DFT results

crystal  space group  method  volume [Å³/atom]  experiment
monoclinic ordered In0.5Ga0.5  C2/m  r2SCAN meta-GGA  22.6  -
rhombohedral Co3Mg2P  R-3m  r2SCAN meta-GGA  12.6  -
trigonal InCaCsBr6  P312  r²SCAN+rVV10  39.7  -
tetragonal Au4ScLa  P4/mmm  r2SCAN meta-GGA  21.0  -
Ba6PdAg2Au  P21/c  r2SCAN meta-GGA  42.3  -
tetragonal PtVHf2N  P4/mmm  r2SCAN meta-GGA  15.2  -
orthorhombic SnSr2S3  Immm  r²SCAN+rVV10  26.4  -
triclinic GdKCl4  P-1  r²SCAN+rVV10  27.3  -
orthorhombic ThSi  Pnma  r2SCAN meta-GGA  24.4  volume = 24.08 Å³/atom (diffraction)
CaIrGaSn  C2/m  r2SCAN meta-GGA  20.9  -
monoclinic Ga2Cu4Hf3  C2/m  r2SCAN meta-GGA  15.7  -
YPd2Au  P4/mmm  r2SCAN meta-GGA  17.8  -
monoclinic Bi4Ba8O17  Cm  r2SCAN meta-GGA  18.0  -
tetragonal Mn2EuCa3O8  P4mm  r²SCAN+U  11.9  -
Ba2MgSnSe5  Cmc21  r²SCAN+rVV10  29.2  -
Ca4ScHf3As8  R-3m  r2SCAN meta-GGA  22.9  -
rhombohedral In4Pd2IrBa  R-3m  r2SCAN meta-GGA  23.3  -
monoclinic PuCBr  C2/m  r²SCAN+rVV10  21.7  -
orthorhombic NiCdPbO4  Imma  r²SCAN+U  13.3  -
monoclinic CdRb2P2S6  P2_1/c  r²SCAN+rVV10  26.0  -
Cs2ScV3F12  R-3m  r²SCAN+U  16.6  -
orthorhombic Zr5Y  Amm2  r2SCAN meta-GGA  24.7  -
monoclinic W3Nb4  Cm  r2SCAN meta-GGA  17.0  -
monoclinic Al2Au8Y  C2/m  r2SCAN meta-GGA  18.2  -
monoclinic CoAcN3  C2/m  r2SCAN meta-GGA  16.8  -
NaTlMnBr6  P312  r²SCAN+U+rVV10  28.2  -
LaPdGe2Si  I4mm  r2SCAN meta-GGA  19.6  -
cubic Pd4SrK  F-43m  r2SCAN meta-GGA  20.0  -
C14H12BrNO4  C2  r²SCAN+rVV10  10.2  -
tetragonal ZnAg2Ca3  P4/mmm  r2SCAN meta-GGA  24.8  -
orthorhombic MnF5  Pnma  r²SCAN+U+rVV10  12.9  -
triclinic V4MnCu3O14  P1  r²SCAN+U  13.5  -